| crystal | space group | case | measured | theory | calculated VBM–CBM gap [eV] |
|---|---|---|---|---|---|
| MoPt2 | Immm | -2% [010] uniaxial strain | - | OFR2 | 0.0 |
| MgAl2Se4 | I-42m | - | - | TASK | 3.9 |
| ordered Mg0.5Zn0.5O | R3m | - | Mg0.5Zn0.5O (alloy, P63mc): band gap = 4.5 eV (film) | TASK | 3.0 |
| Ru6Ge2Si | P-6 | - | - | HSEsol | 0.0 |
| Al2GaNiSr2 | P-6m2 | at the lattice parameters of Sr2PdAl2Ga | - | OFR2 | 0.0 |
| lithium arsenide | Fm-3m | - | - | PBE0 | 2.6 |
| ordered NaBr0.75I0.25 | Pm-3m | - | - | vdW-DF-cx | 4.2 |
| CsKNa2Te2 | P4mm | - | - | HSE06 | 2.7 |